{"formula": "MnCo6Pt", "sg": "P4/mmm, no. 123", "case": "(100) biaxial strain, ε = -0.75%", "xc": "DFT (PBEsol)", "density of states N(E) averaged over approximately E_F ± 0.2 eV [states/eV per atom]": 1.569, "spin polarization P close to the Fermi level [%]": -13.62, "maximum site-projected spin moment [Bohr magnetons]": 1.434, "E(ε) − E(0) [meV per atom]": 1.200, "average in-plane stress (tensile positive) [GPa]": -1.936}
{"formula": "BaMn2As2 (barium manganese arsenide)", "sg": "I4/mmm, no. 139", "case": "(001) biaxial strain, ε = +0.5%", "xc": "DFT (PBEsol)", "maximum site-projected spin moment [Bohr magnetons]": 3.226, "E(ε) − E(0) [meV per atom]": 0.262, "average in-plane stress (tensile positive) [GPa]": 0.477, "lab value": "unstrained BaMn2As2 (tetragonal ThCr2Si2-type, I4/mmm): ordered moment 3.88 μB (for Mn, 10 K, neutron powder diffraction)"}
{"formula": "hcp zinc", "xc": "RPBE", "remark": "doubtful", "density of states N(E) averaged over approximately E_F ± 0.2 eV [states/eV per atom]": 0.184, "mean carrier speed at the Fermi energy [10⁵ m/s]": 14.84}
{"formula": "ZnCd3O4", "sg": "P-43m", "case": "+0.5% biaxial strain in the (001) plane", "xc": "DFT (PBE)", "mass density [g/cm³]": 6.211, "mean nearest-neighbour (NN) spacing [Å]": 2.090, "shortest O–neighbor distance in the first coordination shell [Å]": 2.013, "d_max from O to its first coordination shell [Å]": 2.219, "perpendicular strain ε_⊥ along the (001) normal [%]": -0.834}
{"formula": "ordered Mg0.25Zn0.75O", "sg": "Cm, no. 8", "case": "shear strain of +1.8% between the [010] and [100] directions", "xc": "rigid-ion Morse (force field)", "E(ε) − E(0) [meV per atom]": 0.476, "shear component of the stress tensor [GPa]": 0.720}
{"formula": "HfTi3C2N2", "sg": "Pmm2", "xc": "GFN1-xTB (tight binding)", "lowest zone-centre optic mode frequency (negative when imaginary) [cm⁻¹]": 136.7}
{"formula": "LaScO3 (lanthanum scandate)", "sg": "R-3c, no. 167", "xc": "MACE-MPA-0 (machine-learned potential)", "volume [Å³ per atom]": 13.5, "lab value": "LaScO3 (Pnma): volume 13.31 Å³/atom (diffraction)"}
{"formula": "CoPd", "sg": "P-6m2, no. 187", "xc": "MEAM (force field)", "volume [Å³ per atom]": 13.2}
{"formula": "tetragonal CsO2", "sg": "I4/mmm", "case": "-3.6% biaxial strain in the (001) plane", "xc": "PET-OMAD-S (machine-learned potential)", "remark": "without LO-TO splitting", "highest-frequency Γ mode without LO–TO splitting [cm⁻¹]": 1184, "lab value": "unstrained CsO2 (I4/mmm): highest zone-centre phonon 1137 cm⁻¹ (300 K, Raman)"}
{"formula": "Ru5NiGe3Si3", "sg": "Imm2, no. 44", "case": "under uniaxial strain of +0.8% in the [010] direction", "xc": "PBEsol+SOC", "density of states N(E) averaged over approximately E_F ± 0.4 eV [states/eV per atom]": 0.430}
{"formula": "YInGaP3", "sg": "C2/m", "xc": "DFT (PBE)", "ΔE_f [eV per atom]": -0.45}
{"formula": "PbSn4S5", "sg": "I4/mmm", "case": "+1.5% biaxial strain in the (001) plane", "xc": "DFT (PBEsol)", "lattice constant a [Å]": 4.146, "lattice constant c [Å]": 28.80, "mass density [g/cm³]": 5.649, "mean nearest-neighbour (NN) spacing [Å]": 2.844, "shortest S–neighbor distance in the first coordination shell [Å]": 2.817, "d_max from S to its first coordination shell [Å]": 2.945, "lab value": "unstrained PbSn4S5 (montesite): density 5.66 g/cm³ (natural, massive; species status uncertain)"}